DFT results

AlB2-type TiB2 (space group P6/mmm) by rev-vdW-DF2 => frequency of the lowest Γ-point optical mode (negative values denote imaginary frequencies) 517.1 1/cm
AgAl7 (space group Pmmm) by MACE-MPA-0 (machine-learned potential) => bulk modulus B_0 81 GPa
NaAlNBr (space group R3m), 1 GPa by DFT (PBEsol) => calculated band-gap energy 0.00 eV
NaHSO4 (space group P21/c) by DFT (PBE) => formation energy -1.52 eV atom⁻¹ [experiment: NaHSO4 (triclinic, P-1): formation enthalpy = -1126 kJ/mol (293 K)]
Ba2YTi3O8 (space group P4/mmm) by DFT (PBEsol) (remark: doubtful: it includes the strain energy of another functional's geometry) => formation energy -3.12 eV atom⁻¹
CaH4As2O8 (space group P-1) by DFT (PBEsol) (remark: doubtful: it includes the strain energy of another functional's geometry) => formation energy -1.49 eV atom⁻¹
PtNi (space group P-6m2) by DFT-LDA => V/N 12.7 Å³ per atom
MoTe2, atomically thin sheet, -1% in-plane biaxial strain by DFT-LDA => calculated direct band gap 1.139 eV
SrCaTi2O6 (space group P4/mmm) by DFT (PBE) => V/N 12.0 Å³ per atom
SnSi4C5 (space group I-4m2) by DFT (PBEsol) => calculated band-gap energy 1.02 eV
Si5C7 (space group Amm2), 1 GPa by rev-vdW-DF2 => mean density of states in a window of roughly ±0.4 eV centred on E_F 0.240 states/eV per atom
CuAu-ordered Ga2PAs by DFT (PBEsol) => calculated direct band gap 1.040 eV [experiment: GaP0.5As0.5 (alloy, F-43m): smallest direct gap = 2.04 eV (polycrystal, 1e+17 carriers per cm³, 300 K, electroreflectance)]
HgZnSe2 (space group P3m1) by LAK (remark: doubtful: it includes the strain energy of another functional's geometry) => formation energy -0.42 eV atom⁻¹
HfTaTi2O8 (space group Cmmm) by DFT (PBE) (remark: doubtful) => mean density of states in a window of roughly ±0.4 eV centred on E_F 0.332 states/eV per atom, spin polarisation near the Fermi level 64.56 %
AlB5P6 (space group P-6m2) by DFT-LDA => m_h* (harmonic average over directions) 0.361 m₀
LaCu2InO4 (space group C2/m), (001)-plane biaxial strain: -2% by DFT (PBE) => E(ε) − E(0) 5.937 meV/atom, mean in-plane stress σ_∥ (positive = tensile) -2.875 GPa
EuGaAl3 (space group I-4m2), (001) in-plane biaxial strain of +2%, no out-of-plane cell relaxation by DFT (PBEsol) => mean distance to the closest neighbouring atom 2.743 angstrom, smallest first-neighbour distance of aluminum 2.539 angstrom, longest Al–X distance (X = first-shell neighbor) 2.640 angstrom
Fe3CoPt4Ni4 (space group Pmm2), -1% [100] uniaxial strain by PET-OMat-S (machine-learned potential) => E(ε) − E(0) 0.565 meV/atom, σ_uniaxial (tensile > 0) -1.391 GPa
Sc2TaVO8 (space group I-4) by r2SCAN meta-GGA => V/N 10.7 Å³ per atom
NbMoCr2Al2C2 (space group P3m1) by DFT (PBE) => mean density of states in a window of roughly ±0.2 eV centred on E_F 0.595 states/eV per atom
Si2CGe (space group R3m), (0001)-plane biaxial strain: -1% by DFT (PBE) => mean density of states in a window of roughly ±0.2 eV centred on E_F 0.219 states/eV per atom, mean in-plane stress σ_∥ (positive = tensile) -0.781 GPa
Ta3N5 (space group Cmcm), (001)-plane biaxial strain: -3.6% by TPSS => effective mass of electrons 0.35 m₀
MgSnN2 (space group R3m) by HSEsol => calculated direct band gap 0.536 eV [experiment: MgSnN2 (alloy, Fm-3m): band gap = 2.3 eV]
CdHg4Se5 (space group Imm2) by DFT-LDA => formation energy -0.28 eV atom⁻¹